Calculated properties

1. the gas-phase dissociation RuEt(CO)2 → Ru(CO)2 + C2H5: ωB97M-V//ωB97X-D3(BJ) (remark: not checked against measurements) bond cleavage energy at 0 K 2.62 eV
2. gallium(III) arsenide, substitutional Ba on the Ga site (Ba_Ga): hybrid DFT (HSE06) (remark: not checked against measurements) zero-phonon line (ZPL) for electron capture at q = 0 0.75 eV, lattice reorganization energy λ (e⁻ capture, initial q = 0) 0.38 eV, mean energy of the phonons coupled to electron capture by a center of charge 0 19 meV, classical barrier for nonradiative electron capture in the 0 charge state 0.09 eV, photoluminescence peak energy for radiative recombination of a conduction-band electron with the defect in charge state 0 0.36 eV, luminescence band width at room temperature for capture of an electron by the defect with charge 0 0.34 eV
3. hydrolysis of the Si–C bond of Si(OSiH3)2(OH)-CH3 (a low-k organosilicate cluster model) in aqueous solution, pure water, 3 explicit water molecules added, via the associative pathway: ωB97M-V/SMD//B3LYP-D4 (remark: this method missed its lab check; the change with temperature is unreliable) activation free energy at 80 °C (largest rise from the reactants or any earlier minimum) 217.1 kJ mol⁻¹, log10(k_Eyring/s⁻¹) per bond at 80 °C in pure water -19.2, activation free energy at 160 °C (largest rise from the reactants or any earlier minimum) 233.3 kJ mol⁻¹, log10(k_Eyring/s⁻¹) per bond at 160 °C in pure water -15.2
4. an adlayer of atomic H on Mo/Si-terminated tetragonal MoSi2(110), 1.25 nm² cell: harmonic free energies on optB88-vdW//rev-vdW-DF2 (remark: not checked against measurements; rough, and ignores reactions) θeq(200 °C, 10 Pa H2) 0.0 per nm², θeq(300 °C, 10 Pa H2) 0.0 per nm², θeq(400 °C, 10 Pa H2) 0.0 per nm²
5. an isolated pair of neutral He and Na atoms, lowest electronic state found, classical scattering by the repulsive part of the potential, by centre-of-mass energy: scalar-relativistic r²SCAN (remark: not checked against measurements) elastic momentum-transfer cross section Qm at 100 eV 0.973 Å², elastic momentum-transfer cross section Qm at 300 eV 0.356 Å², elastic momentum-transfer cross section Qm at 1000 eV 0.111 Å², elastic momentum-transfer cross section Qm at 3000 eV 0.0312 Å²
6. the reactant complex of the gas-phase ligand exchange InF3 + SiH3N(CH3)2 → In(N(CH3)2)F2 + SiH3F, singlet: ωB97M-V//ωB97X-D3(BJ) (remark: not checked against measurements) 298 K enthalpy referenced to the isolated reactants -140.2 kJ mol⁻¹
7. hafnium indium carbide MAX phase, geometry optimized at the r²SCAN level: LAK + Boltzmann transport with a constant mean free path (remark: not checked against measurements) orbital magnetoresistance with the field perpendicular to the current (three-axis average, field × mean free path = 100 T nm) 1.3 %, orbital magnetoresistance with the field perpendicular to the current (three-axis average, field × mean free path = 1000 T nm) 45 %, longitudinal Lorentz-force magnetoresistance Δρ/ρ0 (three-axis mean, B × mean free path = 100 T nm) 0.30 %, longitudinal Lorentz-force magnetoresistance Δρ/ρ0 (three-axis mean, B × mean free path = 1000 T nm) 5.5 %
8. amorphous SiO2 with 4.1 OH per 100 Å² of surface, reaction [C4H9O3P]H* + Hf(NMe2)4 → [C4H9O3P]Hf(NMe2)3* + HNMe2 (Hf(NMe2)4 = tetrakis(dimethylamido)hafnium) at a full inhibitor layer of butylphosphonic acid (bound by BuPO3H2 + OH* → PC4H10O3* + H2O; 3.4 per nm²), surface cell area 1.45 nm²: r²SCAN+rVV10 (remark: not checked against measurements; a chelated product may be lower; one patch of a glass that a learned potential made; the slab has a lower form) reaction energy with the products still adsorbed, referenced to the separated reactants -2.60 eV, net reaction energy with reactants and products at infinite separation -1.98 eV
9. the reaction Al(N(CH3)2)2(iPr-amd)* → Al(N(CH3)2)(iPr-amd)* + N(CH3)2* on Al/Co-terminated CoAl(110), iPr-amd: N,N'-diisopropylacetamidinate: rev-vdW-DF2 (remark: this method missed its lab check) energy barrier for the surface reaction from the adsorbed initial state 0.54 eV, ETS relative to the gas-phase reactant -1.44 eV
10. the reaction chain-C6* → CCCCC* + C* on Ru(10-15), chain-C6: a chain of bare carbon atoms: harmonic transition-state theory on rev-vdW-DF2 (remark: this method missed its lab check on barriers) log10 of the forward rate constant in s⁻¹ at 200 °C 1.4, log10 of the forward rate constant in s⁻¹ at 300 °C 3.4, log10 of the forward rate constant in s⁻¹ at 400 °C 4.9, log10 of the reverse rate constant in s⁻¹ at 300 °C, per site at unit coverages 2.4
11. ordered Hf0.5Zr0.5O2 (P-1, #2), substitutional As on the Zr site (As_Zr), alloy with ordered site occupancies: hybrid DFT (HSE06) (remark: the host's gap may be too narrow; this method missed its lab check) charge-state transition level (+/-) referenced to the VBM 2.33 eV, charge-state transition level (+/-) under the CBM 3.12 eV
12. aqueous-phase [Co(NH2OH)(OH)(H2O)4]+, octahedral, quartet, ligand bound by 1 amine N, protonated at O on N; ligand, in any protonation state: hydroxylamine: B3LYP-D4/C-PCM with no outer waters max. harmonic vib. freq. 3832 1/cm
13. short-circuited ZrB2(0001)/Al0.67Sc0.33N(0001)/ZrB2(0001) capacitor with a wurtzite film and B-terminated electrodes, 8 cation planes thick, ordered alloy with zigzag chains of the rarer cation, AlB2-type ZrB2 strained to fit the film, abrupt single-domain model, planes counted from the interface that the polarization points away from: r²SCAN+rVV10 (remark: not checked against measurements) average Bader charge of the cations in cation plane 1 2.22 e, average Bader charge of the cations in cation plane 2 2.23 e, average Bader charge of the cations in cation plane 3 2.23 e, average Bader charge of the cations in cation plane 4 2.23 e, average Bader charge of the cations in cation plane 5 2.23 e, average Bader charge of the cations in cation plane 6 2.23 e
14. bare W(110) slab, tetrakis(dimethylamido)hafnium adsorbed on a full inhibitor layer of trimethylamine (bound by NMe3 → C3H8N* + ½ H2; 3.4 per nm²), surface cell area 1.48 nm²: rev-vdW-DF2//r²SCAN+rVV10 (remark: not checked against measurements) adsorption energy of the intact molecule, negative when bound -0.61 eV
15. Si dangling bond backed by two Si and one O near the SiO2/Si0.75Ge0.25(001) interface, with the Si0.75Ge0.25 strained to Si, 0.7 Å into the Si0.75Ge0.25 from interface 2, total charge 0, reaction: Si-H → bare Si + H in a nearby bond: DFT (r2SCAN) (remark: one path at one site in one model; the same calculation in HSE06 missed its lab check) Ea,fwd 2.86 eV, reverse barrier 0.75 eV, total-energy change from initial to final state 2.10 eV
16. wurtzite GaN with Li on 8.33% of the cation sites and P on 8.33% of the cation sites, stress-free, one quasi-random Ga40Li4P4N48 cell: DFT (r2SCAN) (remark: the same calculation in HSE06 missed its lab check) computed bandgap energy (counting any defect levels) 1.2 eV
17. Cl interstitial in amorphous In-Ga-Zn-O (In:Ga:Zn = 10:1:1), position occupied in the -1 charge state by chloride, with In–Cl bond distances of 2.48 and 2.51 Å, εF at the CBM, Cl chemical potential taken from ½Cl2: hybrid DFT (HSE06) (remark: a learned potential made the glass; not checked against measurements; one site in one model; includes a lasting rearrangement of the glass) formation energy of the defect in the -1 charge state -0.88 eV
18. orthorhombic perovskite lanthanum scandium oxide: r²SCAN+rVV10 (remark: this method missed its lab check) computed bandgap energy 4.5 eV [measured: band gap = 6.0 eV (onset of optical conductivity)]
19. rhodium (211) surface with adsorbed CO, supercell area of 1.07 nm²: optB88-vdW//rev-vdW-DF2 average adsorption energy per adsorbate at a coverage of 14.1 nm⁻² (negative if bound) -1.57 eV, average adsorption energy per adsorbate at a coverage of 15.0 nm⁻² (negative if bound) -1.45 eV
20. hydroxylated monoclinic HfO2(-111), with 2.3 terminal OH and 2.3 bridging OH per nm², F atom (bonded to C, and to Hf of the surface) of intact adsorbed hexafluorobutadiene, coverage 0.76 per nm²: HSE06 ΔSCF on r²SCAN+rVV10 geometries (remark: not checked against measurements; a bond of the surface opens) ΔBE(F 1s) vs. F bonded to C at 1.31 Å in C4F6(g) -1.29 eV
21. electron-attachment-induced NH2 loss from gas-phase Rh(NH2)(OAc)2 giving Rh(OAc)2⁻: B2GP-PLYP-D3(BJ)//ωB97X-D3(BJ) (remark: not checked against measurements) thermochemical threshold at 0 K 0.25 eV
22. 3C-carborundum (F-43m, #216), substitutional Zn on the C site (Zn_C), defect charge +4, off-center Zn resembling an interstitial next to a vacancy, scattering by free carriers excluded, 1e20 defects per cm³: HSE06 (partly with r²SCAN force constants) + T-matrix and Boltzmann transport (remark: the same calculation in r2SCAN missed its lab check on dopants that give free carriers; may not be converged in the phonon mesh; from a small supercell, whose images affect the defect strongly) lattice thermal conductivity at room temperature with defect scattering from the mass difference only 261 W m⁻¹ K⁻¹
23. Hf adatom on the C49 HfSi2(021) slab terminated by a layer of Si atoms, unreconstructed: r²SCAN + transition-state theory with r²SCAN vibrations (remark: this method missed its lab check on pure metals' adatoms; a lower path may exist; uses lower magnetic states in which it wasn't relaxed; another, rearranged cut of this plane is lower; this ideal face wouldn't be stable in equilibrium) log₁₀(D∥ / cm² s⁻¹) of the defect at 300 °C, parallel to [100] -14.6, log10 of the mass-transfer surface diffusivity δs·Ds in cm^3/s along [100] at 100 °C, stoichiometric composition -57.1, log10 of the mass-transfer surface diffusivity δs·Ds in cm^3/s along [100] at 300 °C, stoichiometric composition -40.5, log10 of the mass-transfer surface diffusivity δs·Ds in cm^3/s along [100] at 400 °C, stoichiometric composition -35.9
24. N_O in amorphous In-Ga oxide (In:Ga = 3:1), oxygen site, original nearest neighbors: Ga 2.01 Å, In 2.07 Å, In 2.08 Å, In 2.28 Å: DFT (r2SCAN) (remark: a learned potential made the glass; not checked against measurements, and a related check on crystals missed; the RPA puts such levels lower in energy; one site in one model) charge-state transition level (+/-) under the CBM 0.43 eV